- InHg₂Y₂ (P4/mbm, #127): DFT-r2SCAN near-Fermi-level density of states (DOS, window half-width ≈ 0.2 eV) 0.570 states/eV per atom
- orthorhombic FeSi₂, ε_biax = -2% in the (010) plane: DFT-PBEsol calculated band-gap energy 0.82 eV [lab value: unstrained FeSi2 (beta (orthorhombic), Cmce): band gap 0.81 eV (single crystal, 4 K, optical transmission)]
- CrMoP2 (P-6m2), P-6m2 order with 6% unlike pairs: DFT-r2SCAN calculated band-gap energy 0.00 eV
- CS₂ (Pnma, #62): HSE06+D3 calculated minimum direct band gap 4.326 eV
- SbAlCl6 (C2/m), -0.5% biaxial strain in the (010) plane: GW (G0W0@r²SCAN) calculated band-gap energy 6.07 eV
- Fe₁₁Si₅ (Pm-3m, #221): DFT-r2SCAN cell volume per atom 10.6 Å3/atom
- Ti3Fe4Ga (P4/mmm): DFT-r2SCAN (remark: doubtful: two programs disagree under PBEsol) index of refraction at 589 nm 5.161, Im(ñ) at 589 nm 2.938, Im(ñ) at 193 nm 2.429
- Cd₅STe₄ (C2/m, #12): PET-MAD-S 1.6 (machine-learned potential) cell volume per atom 26.8 Å3/atom
- K2LiGaF6 (Fm-3m): DD-r²SCANH calculated minimum direct band gap 12.66 eV
- CdPb₃SSe₃ (Cm, #8): DFT-HSE06 calculated minimum direct band gap 1.411 eV, VRH shear modulus G 22.46 GPa, VRH-averaged elastic modulus E 58.47 GPa, Poisson's ratio (Hill) 0.302, polycrystalline longitudinal sound velocity 3.207 km/s, polycrystalline shear wave velocity 1.709 km/s
- Fe6GaAl5 (Cmmm), spins ferromagnetic: DFT-PBEsol net magnetic moment μ 0.34 μ_B/atom
- TaSiGe (P3₁12, #151), -2.4% axial strain along [0001] at fixed cross-section: DFT-r2SCAN near-Fermi-level density of states (DOS, window half-width ≈ 0.2 eV) 0.307 states/eV per atom, energy difference ΔE with respect to the unstrained lattice 13.48 meV atom⁻¹, applied uniaxial stress (σ > 0 for tension) -12.34 GPa
- CoGaF₆ (R-3, #148): DFT-PBEsol cell volume per atom 11.8 Å3/atom
- NiPdFeCo (P2/m, #10): SevenNet-0 (machine-learned potential) bulk modulus 135 GPa
- zircon-type VGdO₄, [110] axis strained uniaxially by +1%: DFT-HSE06 calculated band-gap energy 4.44 eV
- WTa₂Hf₃N₆ (P3m1, #156): MACE-MPA-0 (machine-learned potential) cell volume per atom 11.0 Å3/atom
- Ga₂In₃N₂Sb₃ (C2, #5): optB88-vdW (remark: doubtful: it includes the strain energy of another functional's geometry) heat of formation -0.04 eV atom⁻¹
- GaNbO4 (P1), P1 order with 59% unlike pairs: DFT-HSE06 (remark: doubtful: it includes the strain energy of another functional's geometry) configurational energy (C2/m ordering taken as zero) 86.10 meV atom⁻¹
- Al₂In₂BP₅ (Cm, #8): GFN1-xTB (tight binding) lowest Γ-point phonon frequency excluding acoustic modes (imaginary reported as negative) 32.55 1/cm
- C₂₂H₈NiO₆S₁₂ (P2₁/c, #14), at 3 GPa: MACE-MPA-0+D3(BJ) (machine-learned potential) (remark: doubtful: it relaxed to a cell whose proportions differ from the given one's by over 8%; without LO-TO splitting) ω_max(Γ) 3253 1/cm
- Pd₂Ge₃ (P6₃/mmc, #194): PET-OMAD-S (machine-learned potential) (remark: without LO-TO splitting) ω_max(Γ) 214 1/cm
- In₄NiPd₂ (R-3m, #166): r²SCAN+rVV10 cell volume per atom 19.9 Å3/atom
- V3Fe2 (C2/m): DFT-r2SCAN avg. NN distance at the Fe site (12 neighbors) 2.601 Å
- Ga₂Al₂In₃N₂As₅ (Cm, #8): r²SCAN+D3(BJ)-ATM heat of formation -0.39 eV atom⁻¹
- BaLaPt (P4/nmm): DFT-PBEsol bulk modulus 40 GPa
- 4H-SiC: DFT-HSE06 cell volume per atom 10.3 Å3/atom [lab value: SiC (R3m): volume 10.33 Å³/atom (diffraction)]
- RuTa₅Ge₂ (P-4m2, #115), lattice fixed to that of V₅RuGe₂: r²SCAN+D3(BJ)-ATM near-Fermi-level density of states (DOS, window half-width ≈ 0.2 eV) 0.300 states/eV per atom
- InAl5P2As4 (P3m1), -1.5% biaxial strain in the (0001) plane: DD-PBE0 calculated band-gap energy 1.08 eV
- Cu₄SrBa₃O₈ (Cm, #8), ε_biax = +1% in the (010) plane: optPBE-vdW cell volume per atom 16.7 Å3/atom
- C12H12N2O2 (P-1), at 3 GPa: HSE06+D3 calculated band-gap energy 0.80 eV
- Al₃In₂AsSb₄ (R3m, #160): DFT-HSE06 calculated minimum direct band gap 0.570 eV
- A15 AuNb₃, ε_biax = -1.2% in the (001) plane: DFT-r2SCAN near-Fermi-level density of states (DOS, window half-width ≈ 0.2 eV) 1.393 states/eV per atom, energy difference ΔE with respect to the unstrained lattice 6.638 meV atom⁻¹, average in-plane normal stress (+ tensile, − compressive) -4.945 GPa